Calculated properties

With GFN1-xTB (tight binding), we obtain for rutile (TiO2) (+1% [001] uniaxial strain) an average volume per atom of 9.3 Å³ per atom. Experimentally, unstrained TiO2 (P42/mnm) has a volume of 10.38 Å³/atom (diffraction).
With DFT (LDA), we obtain for AsSb3SeTe5 (Cm, monoclinic) an average volume per atom of 29.3 Å³ per atom.
Calculations on Sn2Sb2Se5 (Cm, monoclinic) (+1.6% isotropic strain within the (001) plane) with PET-OMat-S (machine-learned potential) yield an average volume per atom of 30.0 Å³ per atom.
Calculations on PtPdSe4 (P2_1/c, monoclinic) (+1% [010] uniaxial strain) with rev-vdW-DF2 yield an average volume per atom of 22.4 Å³ per atom.
Calculations on ordered Sn0.5Ge0.5S (P4/mmm, tetragonal) with DFT (r2SCAN) yield an average volume per atom of 22.2 Å³ per atom.
Calculations on TaMo5N6 (C2/m, monoclinic) (+2% isotropic strain within the (001) plane) with DFT (LDA) yield an average volume per atom of 10.0 Å³ per atom.
With DFT (PBE), we obtain for K2BrI (P4/mmm) an average volume per atom of 37.0 Å³ per atom.
With DFT (PBE), we obtain for InGa5P6 (Cm, monoclinic) an average volume per atom of 22.2 Å³ per atom.
With DFT (PBEsol), we obtain for Pb2CuWO6 (I4/m, tetragonal) (+1% [001] uniaxial strain) an average volume per atom of 12.7 Å³ per atom.
With r2SCAN+rVV10, we obtain for rock salt ZrN (Fm-3m, cubic) an average volume per atom of 12.0 Å³ per atom. In experiments on it, the volume is 11.99 Å³/atom (diffraction).
Calculations on In2SeS (P-6m2) with PET-OMAD-S+D3(BJ) (machine-learned potential) yield an average volume per atom of 26.1 Å³ per atom.
Calculations on W2CrOsO12 (Imm2, orthorhombic) with DFT (PBE) yield an average volume per atom of 13.4 Å³ per atom.
With DFT (r2SCAN), we obtain for Si5C3 (P-43m, cubic) an average volume per atom of 12.5 Å³ per atom.
With MACE-MPA-0 (machine-learned potential), we obtain for LuPb2NbO6 (P4/mmm, tetragonal) an average volume per atom of 14.7 Å³ per atom.
With DFT (PBEsol), we obtain for ordered Sn0.5Si0.5O2 (P2_1, monoclinic) an average volume per atom of 17.9 Å³ per atom.
Calculations on BaSrZrNbO6 (F-43m, cubic) (+0.8% isotropic strain within the (110) plane) with PET-OMat-S (machine-learned potential) yield an average volume per atom of 14.6 Å³ per atom.
Calculations on CsKH6SnO6 (R3, rhombohedral) (+3% isotropic strain within the (0001) plane) with MACE-MPA-0 (machine-learned potential) yield an average volume per atom of 12.8 Å³ per atom.
Calculations on RbPbBr3 (Pm-3m) (at 2 GPa) with DFT (LDA) yield an average volume per atom of 35.5 Å³ per atom.
Calculations on Er (Fm-3m) with DFT (PBEsol) yield an average volume per atom of 30.3 Å³ per atom. When Er (P63/mmc) is measured, the volume is 30.50 Å³/atom (43 K, diffraction).
Calculations on TiWCP (P-6m2, hexagonal) (+1% [0001] uniaxial strain) with PET-MAD-S 1.6 (machine-learned potential) yield an average volume per atom of 12.5 Å³ per atom.
With PET-OMAD-S+D3(BJ) (machine-learned potential), we obtain for rock salt NaBr (Fm-3m, cubic) (under 4 GPa pressure) an average volume per atom of 21.8 Å³ per atom. Measurements on NaBr (Fm-3m) at ambient pressure find a volume of 26.65 Å³/atom (305 K, diffraction).
Calculations on Cu3CoNi2P3 (Amm2) (-0.5% biaxial strain in the (010) plane) with DFT (PBE) yield an average volume per atom of 11.8 Å³ per atom.
Calculations on ordered W0.5Mo0.5 (Ama2, orthorhombic) (+2.4% [010] uniaxial strain) with DFT (r2SCAN) yield an average volume per atom of 16.2 Å³ per atom.
With DFT (PBEsol), we obtain for ordered In0.5Sc0.5N (P-4m2, tetragonal) an average volume per atom of 14.8 Å³ per atom.
Calculations on CoPt2NiGe4 (Pm) with DFT (r2SCAN) yield an average volume per atom of 14.7 Å³ per atom.
Calculations on In3Ga3N4Sb2 (P3m1, trigonal) with rVV10 yield an average volume per atom of 18.8 Å³ per atom.
Calculations on ordered PtGe0.5Si0.5 (Pmn2_1, orthorhombic) (-0.75% [010] uniaxial strain) with DFT (PBEsol) yield an average volume per atom of 15.5 Å³ per atom.
With DFT (r2SCAN), we obtain for Y2Sc2InGa2N7 (Imm2, orthorhombic) (+1% isotropic strain within the (010) plane) an average volume per atom of 12.1 Å³ per atom.
Calculations on BaCuO2 (Cmmm, orthorhombic) with DFT (PBEsol) yield an average volume per atom of 14.9 Å³ per atom.
Calculations on GeSi3 (P2/m) with SevenNet-0 (machine-learned potential) yield an average volume per atom of 21.1 Å³ per atom.
Calculations on Be3CdO4 (I-42m, tetragonal) with DFT (PBE) yield an average volume per atom of 9.0 Å³ per atom.
Calculations on Ba2BiNbO6 (P4/mmm) (at 7.5 GPa) with DFT (r2SCAN) yield an average volume per atom of 15.0 Å³ per atom.